{"compound": "La2MnNiO6", "space_group": "P21/c", "system": "(010) surface, 10.8 Å film", "method": "HSE", "computed Eg [eV]": 2.45, "experiment": "bulk La2MnNiO6 (P21/c): band gap 1.4 eV"}
{"compound": "Mo2V(001)", "space_group": "I4/mmm", "system": "13.8 Å film", "method": "GGA-PBEsol", "computed Eg [eV]": 0.00}
{"compound": "ZnRh2Ir(100)", "space_group": "I-4m2", "system": "5.7 Å film", "method": "rev-vdW-DF2", "computed Eg [eV]": 0.00}
{"compound": "MgGeAsP", "space_group": "I212121", "method": "GGA-PBEsol", "computed Eg [eV]": 1.16}
{"compound": "GaNi4Fe3(100)", "space_group": "I4/mmm", "system": "5.3 Å film", "method": "GGA-PBEsol", "computed Eg [eV]": 0.00}
{"compound": "Ti6O2N", "space_group": "P42/mnm", "method": "HSE12s", "computed Eg [eV]": 0.00}
{"compound": "Ir2ZrSc", "space_group": "P4/mmm", "method": "HSE03", "computed Eg [eV]": 0.00}
{"compound": "WLiRbO4(100)", "space_group": "I-4", "system": "14.4 Å film", "method": "HSE", "computed Eg [eV]": 5.85}
{"compound": "BiInAg(001)", "space_group": "Immm", "system": "17.6 Å film", "method": "LDA", "computed Eg [eV]": 0.00}
{"compound": "Sc5SiSe4(100)", "space_group": "I4/m", "system": "4.3 Å film", "method": "HSEsol", "computed Eg [eV]": 0.00}
{"compound": "W3Te4(0001)", "space_group": "R-3", "system": "7.8 Å film", "method": "GGA-PBEsol", "computed Eg [eV]": 0.00}
{"compound": "MgLa2HfO6", "space_group": "R-3", "method": "vdW-DF-C09", "computed Eg [eV]": 4.38}